DFT results

DFT (r2SCAN) gives Fe2LiNaF6 (space group #7) a formation energy from the elements of -2.6 eV atom⁻¹.
DFT (r2SCAN) gives B3O4F (space group #14) a formation energy from the elements of -2.6 eV atom⁻¹.
DFT (r2SCAN) predicts that CsNaPtC2 (space group P3m1) has a formation energy from the elements of -0.1 eV atom⁻¹.
hybrid DFT (HSE06) gives NbInO4 (space group #13) a formation energy from the elements of -2.3 eV atom⁻¹.
DFT (PBE) gives stannite-type SnHgCu2S4 a formation energy from the elements of -0.3 eV atom⁻¹.
DFT (r2SCAN) gives AlUSi (space group #191) a formation energy from the elements of -0.3 eV atom⁻¹.
DFT (PBEsol) gives U2VO11P (space group #119) a formation energy from the elements of -2.7 eV atom⁻¹.
When YNiAl3 (Pnma) is measured, the formation enthalpy is -299 kJ/mol (high-temperature direct synthesis calorimetry). DFT (r2SCAN) predicts that YNiAl3 (space group Pnma) has a formation energy from the elements of -0.6 eV atom⁻¹.